{"compound": "scandium indium aluminum oxide Sc₂InAlO₆", "space_group": "P-6m2", "method": "MACE-MPA-0 (machine-learned potential)", "remark": "without LO-TO splitting", "highest zone-center phonon frequency [cm-1]": 737}
{"compound": "lead tin sulfide Pb₄SnS₅", "space_group": "R-3m", "method": "DFT (PBE)", "remark": "doubtful: the gap is so narrow that the bands may be crossed or inverted", "calculated smallest direct gap [eV]": 0.072}
{"compound": "3C-carborundum", "method": "PET-OMat-S (machine-learned potential)", "shear modulus (Hill average) [GPa]": 185.5, "Young's modulus (Hill average) [GPa]": 430.2, "energy relative to the P63mc structure [meV/atom]": -5.62, "Poisson's ratio (Hill average)": 0.160, "Vickers hardness (empirical estimate) [GPa]": 28.01, "longitudinal speed of sound in a polycrystal [km/s]": 12.01, "experiment": "shear modulus = 168 GPa (β, ZnS type), Young's modulus = 430 GPa (β, cubic), Poisson's ratio = 0.17 (3C, 298 K, isotropic aggregate average from single-crystal elastic constants), Vickers hardness = 2500 kgf/mm² (β, pressureless-sintered dense commercial ceramic), longitudinal speed of sound = 11.2 km/s (cubic)"}
{"compound": "2H-molybdenum(IV) telluride", "method": "HSE06@PBE", "calculated smallest direct gap [eV]": 1.460, "experiment": "smallest direct gap = 1.06 eV (spectroscopic ellipsometry)"}
{"compound": "tantalum tungsten carbide Ta₂WC₃", "space_group": "C2/m", "system": "-1% biaxial strain parallel to (001)", "method": "DFT (PBEsol)", "longest distance from C to its first shell of neighbours [Å]": 2.212, "strain normal to the (001) plane [%]": 0.795}
{"compound": "ordered Si₂.₅Ge₀.₅C₂", "space_group": "I-4", "system": "+0.5% biaxial strain parallel to (001)", "method": "HSE06@PBE", "calculated smallest direct gap [eV]": 1.869}
{"compound": "EuIr2Ga3", "space_group": "Cmcm", "method": "PBE+U", "net magnetic moment [μB/atom]": 1.19}
{"compound": "Y₂PN", "space_group": "P4/mmm", "method": "PET-OMat-S (machine-learned potential)", "volume [Å³/atom]": 19.1}
{"compound": "MgCd2ZnO4", "space_group": "P3m1", "method": "PBE+rVV10L", "remark": "doubtful: the gap is so narrow that the bands may be crossed or inverted", "calculated smallest direct gap [eV]": 0.107}
{"compound": "alpha-lead(IV) oxide", "space_group": "Pbcn", "system": "-1% biaxial strain parallel to (100)", "method": "DFT (PBEsol)", "longest distance from Pb to its first shell of neighbours [Å]": 2.247, "strain normal to the (100) plane [%]": 1.070}
{"compound": "ordered Sn₀.₅Ge₀.₅", "space_group": "P6₃mc", "system": "-2.4% [0001] uniaxial strain", "method": "DFT (LDA)", "volume [Å³/atom]": 26.8}
{"compound": "Li₂SbNbO₆", "space_group": "R-3", "system": "+2% uniaxial deformation along [11-20], cell otherwise fixed", "method": "DFT (PBE)", "hole mass (harmonic mean over directions) [m_e]": 2.366}
{"compound": "GaAl₂BN₄", "space_group": "Pmm2", "method": "r²SCAN+D3(BJ)", "mean electron effective mass [m_e]": 0.33}
{"compound": "ordered RuGe₀.₅Si₀.₅", "space_group": "P2₁", "system": "+0.75% [010] uniaxial strain", "method": "optB86b-vdW", "remark": "doubtful: the gap is so narrow that the bands may be crossed or inverted", "calculated band gap [eV]": 0.11, "experiment": "unstrained RuGe0.5Si0.5 (alloy, P213): band gap = 0.2 eV (electrical transport)"}
{"compound": "titanium tin selenide TiSnSe₄", "space_group": "Imma", "system": "-1.5% biaxial strain parallel to (001)", "method": "DFT (PBEsol)", "calculated band gap [eV]": 0.00}
{"compound": "galena (PbS)", "space_group": "Fm-3m", "system": "+2.4% shear strain between [001] and [110]", "method": "GW (G0W0 from PBE)", "calculated band gap [eV]": 0.63, "experiment": "unstrained PbS (NaCl type, Fm-3m): band gap = 0.42 eV (300 K, direct)"}
{"compound": "tantalum tungsten molybdenum selenide TaWMo₂Se₈", "space_group": "Cm", "system": "+2.25% [001] uniaxial strain", "method": "DFT (PBE)", "calculated band gap [eV]": 0.00}
{"compound": "indium(II) sulfide (InS)", "system": "two-dimensional crystal, uniaxial strain of +1.2% parallel to the shortest primitive vector", "method": "hybrid DFT (HSE06)", "electron affinity [eV]": 4.11}
{"compound": "NbFe6Sn6", "space_group": "P6/mmm", "method": "DFT (PBEsol)", "density of states within about 0.4 eV of the Fermi level [states/eV per atom]": 0.812, "spin polarisation near the Fermi level [%]": -40.04, "largest spin moment on one atom [μB]": 2.199}
{"compound": "ordered GaP₀.₆As₀.₄", "space_group": "Cm", "method": "PET-OMat-S (machine-learned potential)", "remark": "without LO-TO splitting", "highest zone-center phonon frequency [cm-1]": 354}
{"compound": "GaAl3N4", "space_group": "Pm", "system": "Pm order with 33% unlike pairs", "method": "DFT (PBEsol)", "volume [Å³/atom]": 10.7}
{"compound": "sodium metagallate (NaGaO₂)", "space_group": "P3m1", "system": "at the lattice parameters of CuGaO₂", "method": "hybrid DFT (HSE06)", "calculated band gap [eV]": 1.88}
{"compound": "SrPbTi2O6", "space_group": "P4/mmm", "system": "+2.25% biaxial strain in the (001) plane, other dimensions held", "method": "DFT (PBEsol)", "remark": "doubtful", "mean electron effective mass [m_e]": 0.64}
{"compound": "ordered Zr₀.₅Ti₀.₅N", "space_group": "P2/m", "system": "+2.4% uniaxial deformation along [001], cell otherwise fixed", "method": "DFT (PBEsol)", "mean distance to the nearest neighbour [Å]": 2.180, "shortest distance from Ti to its first shell of neighbours [Å]": 2.126, "longest distance from Ti to its first shell of neighbours [Å]": 2.195}
{"compound": "ordered ZnS₀.₆Se₀.₄", "space_group": "Cm", "method": "B3LYP", "calculated band gap [eV]": 3.03}
{"compound": "lithium nickelate (LiNiO₂)", "space_group": "C2/m", "system": "+4.5% biaxial strain parallel to (100)", "method": "DFT (PBEsol)", "volume [Å³/atom]": 8.7}
{"compound": "ScCrGa2", "space_group": "P4/mmm", "method": "DFT (PBEsol)", "remark": "not the ground state", "density [g/cm³]": 6.264, "mean distance to the nearest neighbour [Å]": 2.677, "lattice constant a [Å]": 3.010, "lattice constant c [Å]": 6.915, "mean distance from the Cr site to its 12 nearest neighbours [Å]": 2.741}
{"compound": "ordered Ga₀.₈₇₅In₀.₁₂₅P", "space_group": "P3m1", "method": "MACE-MPA-0 (machine-learned potential)", "volume [Å³/atom]": 21.7}
{"compound": "ordered AlP₀.₇₅As₀.₂₅", "space_group": "Cm", "system": "-1.2% [010] uniaxial strain", "method": "DFT (PBEsol)", "calculated smallest direct gap [eV]": 1.525}
{"compound": "Zn2As2O7", "space_group": "C2/m", "system": "+2.4% biaxial strain in the (010) plane", "method": "DFT (PBE)", "lattice constant a [Å]": 6.939, "lattice constant b [Å]": 8.396, "lattice constant c [Å]": 4.992, "density [g/cm³]": 4.637, "mean distance to the nearest neighbour [Å]": 1.779, "shortest distance from As to its first shell of neighbours [Å]": 1.711}
{"compound": "Ge₃Hf₃N₈", "space_group": "Cc", "method": "DFT (PBE)", "volume [Å³/atom]": 15.0}
{"compound": "MnNi4", "space_group": "R-3m", "method": "DFT (PBEsol)", "formation energy [eV/atom]": 0.02}